| Crystal | Symmetry | Case | Method | Remark | Result | lab value |
|---|---|---|---|---|---|---|
| tin cadmium sulfide (SnCd3S4) | Pm | - | LDA | doubtful | electron effective mass m* 0.42 m_e | - |
| calcium silver germanide (CaAg6Ge2) | P4/mmm | (001) biaxial strain, ε = +2% | PBEsol | - | theoretical energy band gap 0.00 eV | - |
| calcium lutetium platinum phosphide (Ca2LuPt7P3) | I-4m2 | - | SG4 | - | V/N 17.0 A^3/atom | - |
| GeNb2Si2TaTi3 | Cm | - | HSE06 | - | average DOS within approximately ±0.4 eV of the Fermi level 0.557 states/eV per atom | - |
| CrO8RbS2 | P-3 | - | DD-r2SCANH | - | net magnetization 0.25 Bohr magnetons per atom | saturation moment per atom 0.25 μB (powder, 1.8 K, magnetisation against field) |
| HgMg5S4Se2 | P3m1 | (11-20) biaxial strain, ε = -3% | MACE-MPA-0 (machine-learned potential) | - | V/N 24.5 A^3/atom | - |
| pyrite-type O2Pb | - | (001) biaxial strain, ε = -1% | mBEEF | - | V/N 12.9 A^3/atom | unstrained O2Pb (P42/mnm): volume 13.88 Å³/atom (diffraction) |
| intermetallic Ca2Rh2Zn | Immm | - | r2SCAN | - | V/N 20.0 A^3/atom | - |
| CLa5Se4 | I4 | - | r2SCAN+SOC | - | average DOS within approximately ±0.2 eV of the Fermi level 0.490 states/eV per atom | - |
| Cu4AgSn | C2 | - | HSE06 | - | theoretical energy band gap 0.00 eV | - |
| intermetallic MgPtGa | I4mm | - | HSE06 | - | average DOS within approximately ±0.2 eV of the Fermi level 0.223 states/eV per atom; mean Fermi speed 10.34 10⁵ m/s | - |
| intermetallic Ti5Nb4Ir | P4/mmm | - | PBEsol | - | density ρ 8.196 g/cm^3; mean nearest-neighbour (NN) spacing 2.752 angstrom; lattice parameter along the a axis 3.138 angstrom; c-axis lattice parameter 16.53 angstrom; average distance from the Nb site to its 8 nearest neighbors 2.785 angstrom | - |
| magnesium cobalt nickel oxide (MgCoNi3O8) | R-3m | (11-20)-plane biaxial strain: +3%, cell clamped out of plane | HISS | - | theoretical energy band gap 0.00 eV | - |
| calcium phosphide (Ca5P8) | C2/m | (001)-plane biaxial strain: +2%, cell clamped out of plane | MVS | - | theoretical energy band gap 1.68 eV | - |
| barium praseodymium ruthenium oxide (Ba2PrRuO6) | P4/mmm | uniaxially strained by +4.5% along [100] | PBEsol | doubtful: the run may have ended in a false, metastable or unconverged electronic or spin state | c-axis lattice parameter 4.146 angstrom; density ρ 6.913 g/cm^3; mean nearest-neighbour (NN) spacing 2.201 angstrom; minimum distance from Ru to its nearest neighbors 2.007 angstrom; largest Ru–ligand distance in the first coordination shell 2.073 angstrom; mean strain normal to the load axis -1.542 % | - |
| intermetallic ZrRuCoGa | F-43m | - | PET-OMat-S (machine-learned potential) | - | bulk modulus K 179 GPa | - |